formula & space group & system & expt. & theory & result \\
\hline
GaN & No. 225 & lattice fixed to that of AlN & unstrained GaN (P63mc): shear modulus 120 GPa (isotropic average), Young's modulus 295 GPa (nanoindentation) & GGA-PBEsol & Voigt–Reuss–Hill shear modulus 229.6 GPa; VRH-averaged elastic modulus E 578.0 GPa; elastic tensor component C11 665.8 GPa; elastic tensor component C12 266.7 GPa; elastic tensor component C44 252.0 GPa \\
CdZn2O3 & No. 8 & [100]–[010] shear strain: +1.5% & - & DFT-LDA & E_strain 0.226 meV/atom; shear stress 0.378 GPa \\
NiSi2 & Fm-3m & - & volume 13.17 Å³/atom (diffraction) & SevenNet-0 (machine-learned potential) & volume per atom 13.4 A^3/atom \\
zinc blende AlP & - & - & - & GFN1-xTB (tight binding) & volume per atom 21.5 A^3/atom \\
InGaSe2 & P-6m2 & - & - & PBE+D3(BJ) & lowest Γ-point phonon frequency excluding acoustic modes (imaginary reported as negative) 23.82 1/cm \\
Sc2InAlN4 & P2/m & +2.25% uniaxial strain along [001], other dimensions held & - & DFT-LDA & computed smallest direct gap 1.343 eV \\
V11CoB8 & No. 10 & - & - & GGA-PBE & volume per atom 9.8 A^3/atom \\
TaAl5 & R-3c & +2.25% uniaxial strain along [0001], other dimensions held & - & GGA-PBE & average DOS within approximately ±0.4 eV of the Fermi level 0.301 states/eV per atom; tension-positive uniaxial stress 5.421 GPa \\
In2Al5 & R-3m & +2.4% uniaxial strain along [11-20] & - & PBE+D3(BJ) & computed energy gap 0.00 eV \\
InAlO3 & I4/mcm & on the lattice of YAlO3 & - & vdW-DF-cx & computed energy gap 0.58 eV \\
Nb2O5 & No. 139 & - & Nb2O5 (orthorhombic, Pbam): band gap 3.5 eV & PBE+D2 & computed smallest direct gap 1.079 eV \\
AuGaCl4 & No. 12 & - & - & PBE+D3(BJ) & average Ga-site bond length (6 nearest neighbors) 2.410 Å \\